Computed values

Within PBE, ordered Hf0.25Ti0.75O2 [C2/m, #12] (uniaxial [001] strain of +1.5%) is found to have a lattice constant a of 9.297 Å, a lattice constant b of 6.067 Å, a lattice constant c of 4.778 Å, a density of 5.546 g/cm³, a mean distance to the nearest neighbour of 1.974 Å and a shortest distance from Ti to its first shell of neighbours of 1.951 Å.
the barium lead zirconium oxide BaPbZr2O6 [P4/mmm, #123] (uniaxial [001] strain of -0.8%) was studied in PBEsol, where its lattice constant a equals 4.171 Å, its lattice constant c equals 8.256 Å, its density equals 7.201 g/cm³, its mean distance to the nearest neighbour equals 2.243 Å, its shortest distance from Zr to its first shell of neighbours equals 2.044 Å and its longest distance from Zr to its first shell of neighbours equals 2.086 Å.
Within PBEsol, ordered Ga0.5Al0.5P [R3m, #160] is found to have a lattice constant a of 3.839 Å, a lattice constant c of 19.32 Å, a density of 3.204 g/cm³ and a mean distance to the nearest neighbour of 2.296 Å.
Within PBE, ordered Cd0.4Zn0.6O [Immm, #71] (external pressure of 4 GPa) is found to have a lattice constant a of 3.104 Å, a lattice constant b of 4.194 Å, a lattice constant c of 18.18 Å, a density of 7.030 g/cm³, a mean distance to the nearest neighbour of 2.074 Å and a mean distance from the Cd site to its 8 nearest neighbours of 2.543 Å.
Within r2SCAN, the silver zinc bismuth sulfide AgZnBiS4 [I-4, #82] (external pressure of 0.5 GPa) is found to have a lattice constant a of 5.663 Å, a lattice constant c of 10.74 Å, a density of 4.923 g/cm³, a mean distance to the nearest neighbour of 2.378 Å and a mean distance from the Ag site to its 4 nearest neighbours of 2.518 Å.
Within PBE, a 2D sheet of Y2C2IBr is found to have a lattice constant a of 3.855 Å, a lattice constant b of 7.189 Å, a mean distance to the nearest neighbour of 2.221 Å and a height between the outermost atoms of 6.799 Å.
A 2D sheet of zirconium platinum sulfide ZrPtS4 was studied in PBEsol, where its lattice constant a equals 3.586 Å, its lattice constant b equals 5.816 Å, its mean distance to the nearest neighbour equals 2.434 Å, its height between the outermost atoms equals 3.000 Å, its shortest distance from Zr to its first shell of neighbours equals 2.545 Å and its longest distance from Zr to its first shell of neighbours equals 2.554 Å.
Within PBE+U, Fe2GdSiC [Cmcm, #63] is found to have a lattice constant a of 3.807 Å, a lattice constant b of 10.44 Å and a lattice constant c of 6.754 Å.
2H-WSe2 (biaxially strained by +1.6% in the (0001) plane) was studied in PBE+D3(BJ), where its lattice constant a equals 3.333 Å, its lattice constant c equals 12.71 Å, its density equals 9.280 g/cm³, its mean distance to the nearest neighbour equals 2.546 Å, its shortest distance from W to its first shell of neighbours equals 2.546 Å and its longest distance from W to its first shell of neighbours equals 2.546 Å. Experimentally, unstrained WSe2 (P63/mmc) has a = 3.289, c = 12.988 Å. Experimentally, unstrained WSe2 (hexagonal, P63/mmc) has a density of 9 g/cm³.
Within PBE+D3(BJ), AlGaSeS [P3m1, #156] (biaxially strained by +1.2% in the (0001) plane) is found to have a lattice constant a of 3.702 Å, a lattice constant c of 15.74 Å, a density of 3.693 g/cm³, a mean distance to the nearest neighbour of 2.407 Å, a shortest distance from Se to its first shell of neighbours of 2.445 Å and a longest distance from Se to its first shell of neighbours of 2.457 Å.
Within PBE, trigonal BaSi2 [P-3m1] (-3% biaxial strain in the (0001) plane) is found to have a lattice constant a of 3.948 Å, a lattice constant c of 5.463 Å, a density of 4.358 g/cm³, a mean distance to the nearest neighbour of 2.690 Å, a shortest distance from Si to its first shell of neighbours of 2.391 Å and a longest distance from Si to its first shell of neighbours of 2.391 Å. Experimentally, BaSi2 (high-pressure form, EuGe2 type, P-3m1) has a density of 4.26 g/cm³. Experimentally, unstrained BaSi2 (P-3m1) has a = 4.065, c = 5.347 Å (polycrystal, powder XRD).
Within PBEsol, the hafnium zirconium titanium nitride HfZr3Ti2N6 [P-3m1, #164] (uniaxial [11-20] strain of +1%) is found to have a lattice constant a of 3.142 Å, a lattice constant c of 15.29 Å, a density of 7.978 g/cm³, a mean distance to the nearest neighbour of 2.191 Å, a shortest distance from N to its first shell of neighbours of 2.145 Å and a longest distance from N to its first shell of neighbours of 2.285 Å.
Within PBEsol, orthorhombic NaBF4 (biaxially strained by +0.5% in the (100) plane) is found to have a lattice constant a of 6.825 Å, a lattice constant b of 6.202 Å, a lattice constant c of 6.884 Å, a density of 2.503 g/cm³, a mean distance to the nearest neighbour of 1.559 Å and a shortest distance from F to its first shell of neighbours of 1.404 Å. In the lab, NaBF4 (Cmcm) shows a = 6.842, b = 6.272, c = 6.795 Å (293 K, synchrotron powder XRD, on the paper's own axes). In the lab, unstrained NaBF4 (Cmcm) shows a density of 2.47 g/cm³ (293.15 K).
Within PBE+U, the sodium copper nickel fluoride Na2CuNiF6 [P4mm, #99] is found to have a lattice constant a of 4.004 Å and a lattice constant c of 7.968 Å.
Within PBEsol, Ru4RhCoAl6 intermetallic [P4mm, #99] (biaxially strained by +2.25% in the (001) plane) is found to have a lattice constant a of 4.279 Å, a lattice constant c of 8.726 Å, a density of 7.567 g/cm³, a mean distance to the nearest neighbour of 2.579 Å, a shortest distance from Rh to its first shell of neighbours of 2.597 Å and a longest distance from Rh to its first shell of neighbours of 2.605 Å.
ordered AlAs0.5Sb0.5 [Cm, #8] (biaxially strained by +0.8% in the (100) plane) was studied in PBEsol, where its lattice constant a equals 21.71 Å, its lattice constant b equals 4.226 Å, its lattice constant c equals 7.311 Å, its density equals 3.953 g/cm³, its mean distance to the nearest neighbour equals 2.534 Å and its shortest distance from Sb to its first shell of neighbours equals 2.614 Å.